First-principles data

1. NaZr2AsTe2 in R-3m, #166: MACE-MPA-0 (machine-learned potential) elastic constant C44 25.48 GPa, Poisson's ratio (Hill average) 0.272, longitudinal speed of sound in a polycrystal 3.689 km/s, transverse speed of sound in a polycrystal 2.063 km/s, elastic Debye temperature 232.4 K
2. GaAl2N3 in I4/mmm, #139, ε_biax = -2.4% in the (001) plane: DFT-HSE06 theoretical smallest direct gap 5.236 eV; vs experimental value: GaAl2N3 (alloy, P63mc): band gap = 4.87 eV (film, optical transmittance and reflectance)
3. HfPt2S2Se4 in Cm: BEEF-vdW (remark: doubtful: it relaxed to a cell whose proportions differ from the given one's by over 8%) formation energy -0.70 eV per atom
4. Ta3W2Cu in P4/mmm, #123: DFT-HSE06 lowest optical phonon at the zone centre (negative if imaginary) 61.66 cm⁻¹
5. Co2PdPt in P4/mmm, #123: OFR2 magnetic moment 1.13 μB per atom
6. Mg2SeTe in I-42d, #122: DFT-r2SCAN volume 29.7 Å³ per atom
7. AlIn3N2PAs in P1, #1, uniaxial [001] strain of -3%: PET-MAD-S 1.6 (machine-learned potential) volume 18.7 Å³ per atom
8. NiCu3In2 in P-3m1, #164: TM formation energy -0.04 eV per atom
9. InGa2P3 in I-4m2, -1.5% biaxial strain in the (001) plane: HSEsol theoretical smallest direct gap 2.065 eV
10. MgPb5 in P-62m, #189: SevenNet-0 (machine-learned potential) elastic constant C44 2.94 GPa, Poisson's ratio (Hill average) 0.455, longitudinal speed of sound in a polycrystal 2.119 km/s, transverse speed of sound in a polycrystal 0.612 km/s, elastic Debye temperature 66.53 K
11. FeTaTeSe2 in Pm, #6: DFT (LDA) (remark: not the ground state; doubtful: it includes the strain energy of another functional's geometry) formation energy -0.35 eV per atom
12. La2InGe in P4/mmm, #123: WC density of states within about 0.2 eV of the Fermi level 0.734 states/eV per atom, mean Fermi velocity 3.381 10⁵ m/s
13. MgZnAl in I4mm: DFT-r2SCAN density of states within about 0.2 eV of the Fermi level 0.294 states/eV per atom, mean Fermi velocity 12.41 10⁵ m/s, Drude plasma energy (mean over directions) 9.051 eV, Drude plasma energy (in the basal plane) 9.202 eV, Drude plasma energy (along c) 8.741 eV, resistivity times mean free path, ρλ (mean over directions) 8.278 10⁻¹⁶ Ω m²
14. Fe2CoPd2Ni in P4mm: r²SCAN+rVV10 magnetic moment 1.58 μB per atom
15. TiTaWAl in Pmmm, #47: HISS theoretical band gap 0.00 eV
16. SnNb2O6 (tin niobate) in C2/c, #15, ε_biax = -4.5% in the (001) plane: DFT-PBEsol energy relative to the unstrained cell 37.59 meV/atom, mean in-plane stress, positive in tension -10.85 GPa
17. W7Ru in C2/m, #12: SevenNet-0 (machine-learned potential) shear modulus (Hill average) 30.05 GPa, Young's modulus (Hill average) 87.29 GPa, Poisson's ratio (Hill average) 0.453, longitudinal speed of sound in a polycrystal 4.384 km/s, transverse speed of sound in a polycrystal 1.292 km/s, elastic Debye temperature 174.0 K
18. WPt2Cu in Pmmm, #47: DFT-PBEsol Poisson's ratio (Hill average) 0.314, longitudinal speed of sound in a polycrystal 4.842 km/s, transverse speed of sound in a polycrystal 2.524 km/s, elastic Debye temperature 346.9 K
19. SrMg2P2 in I4/mmm, #139: DFT-HSE06 theoretical band gap 1.24 eV
20. YFeO3 in R-3c: DFT-PBEsol (remark: doubtful) formation energy -2.43 eV per atom
21. wurtzite boron phosphide, ε = +3% along [11-20], all other strain components zero: evGW@r²SCAN theoretical band gap 1.60 eV; vs experimental value: unstrained BP (zinc blende, F-43m): band gap = 2.0 eV
22. RaPdBr6 in R-3m: DFT-PBEsol (remark: doubtful: the gap is so narrow that the bands may be crossed or inverted) theoretical band gap 0.02 eV
23. ScVO4 in P2/c, at 3 GPa: DFT-r2SCAN (remark: without LO-TO splitting) highest zone-center phonon 874 cm⁻¹; vs experimental value: ScVO4 (I41/a) at ambient pressure: highest zone-centre phonon = 826.1 cm⁻¹ (powder, Raman)
24. CuCrSe2 (copper chromium diselenide) in R3m, #160: DFT-PBEsol (remark: without LO-TO splitting) highest zone-center phonon 280 cm⁻¹